{"formula": "InAlPSb", "sg": "Cc", "case": "(010) face, 8.5 Å film", "xc": "PBEsol", "ionization energy [eV]": 5.07}
{"formula": "HfS₂", "sg": "R3̄m", "xc": "rVV10", "calculated bandgap [eV]": 0.93, "experimental value": "HfS2 (1T layered, P-3m1): band gap 2.0 eV"}
{"formula": "BaMo₃Se₃", "sg": "P6₃/m", "xc": "TPSS", "DOS within ~0.4 eV of EF [states/eV per atom]": 0.504}
{"formula": "Mg₂ZnO₃", "sg": "Ama2", "case": "(010) face, 11.9 Å film", "xc": "r²SCAN", "E_surf [J m-2]": 0.91}